DFT results

crystal & space group & system & method & average volume per atom [Å^3/atom] & experiment \\
\hline
chalcopyrite SnZnP$_2$ & No. 122 & +1.5% [001] uniaxial strain & SevenNet-0 (machine-learned potential) & 23.4 & - \\
ZnV2O4 & I41/amd & +2.4% uniaxial strain along [110] & DFT (PBE) & 10.7 & unstrained ZnV2O4 (Fd-3m): volume 10.62 Å³/atom (diffraction) \\
ordered Ta$_{0.25}$Nb$_{0.75}$C & No. 12 & - & MACE-MPA-0 (machine-learned potential) & 11.4 & - \\
IrRhNiAl3 & P4mm & - & DFT (PBEsol) & 12.8 & - \\
SnH & No. 131 & - & DFT (PBE) & 17.1 & - \\
SnSi2O6 & C2/c & - & rigid-ion Morse (force field) & 12.2 & - \\
anhydrite-type NaO$_4$Cl & - & - & MACE-MPA-0 (machine-learned potential) & 14.6 & volume 13.58 Å³/atom (diffraction) \\
AgLiCl$_2$ & No. 160 & - & PET-OMat-S+D3(BJ) (machine-learned potential) & 22.6 & - \\
CoP2O6 & P42/mnm & - & DFT (PBE) & 8.5 & CoP2O6 (C2/c): volume 11.84 Å³/atom (diffraction) \\
InGaAs2 & R-3m & - & PET-OMat-S (machine-learned potential) & 21.6 & - \\
WC-type MoC & - & - & PET-OMAD-S (machine-learned potential) & 10.2 & - \\
Al$_2$Hf$_4$CO & No. 164 & - & DFT (PBEsol) & 15.7 & - \\